HSE06+D3 predicts that chalcopyrite CuInS2 (I-42d) has a formation energy per atom of -0.6 eV/atom. As measured, it has a formation enthalpy of -222 kJ/mol (give or take 0.034, from 902 to 1,110 K, by Knudsen-cell mass spectrometry).

PBE predicts that rhombohedral perovskite AlLaO3 has a C33 of 355 GPa, a C44 of 107 GPa and a C66 of 94.9 GPa. Experimentally, it has a C33 of 411 GPa (Brillouin scattering and ultrasound), a C44 of 121 GPa (Brillouin scattering and ultrasound) and a C66 of 93 GPa (Brillouin scattering and ultrasound).

r2SCAN+D3 predicts that InRbS2 (C2/c) has a cell volume per atom of 29 A^3/atom. In experiments on it, the volume is 29.33 Å³/atom (diffraction).

rev-vdW-DF2 gives D03 Fe3Ga a bulk modulus K of 186 GPa.

revTPSS gives L10 HgPt a lattice parameter a of 2.977 Å and a lattice constant c of 3.862 Å. In the lab, it shows a = 2.971, c = 3.825 Å (diffraction).

r2SCAN-L predicts that CrF3 (R-3c) (remark: in its own antiferromagnetic order) has a net magnetic moment μ of 0.0 μB/atom.

PBE predicts that La2MgTiO6 (P21/c) has a formation energy per atom of -3.2 eV/atom.

evGW0 gives BiClTe (P6_3mc) (geometry optimized at the r²SCAN+rVV10 level) a calculated minimum direct band gap of 2.21 eV. In the lab, it shows a band gap of 0.7 eV (polar hexagonal layered, optical spectroscopy).

revPBE gives aragonite-type CO3Sr a bulk modulus K of 50 GPa. In experiments on it, the bulk modulus is 62 GPa (powder, high-pressure X-ray diffraction).

B3LYP gives Cs2Ge3Te8Zn (P2_12_12_1) (remark: it relaxed far from the starting structure) a formation energy per atom of -0.5 eV/atom.

rev-vdW-DF2 predicts that inverse spinel CoFe2O4 (Imma) has a bulk modulus K of 177 GPa. In the lab, CoFe2O4 (Fd-3m) shows a bulk modulus of 185.7 GPa (single crystal, from measured single-crystal elastic constants).

HSE06+D3 predicts that spinel CdCr2O4 (Fd-3m) has an ω_max(Γ) with LO-TO splitting of 720 1/cm.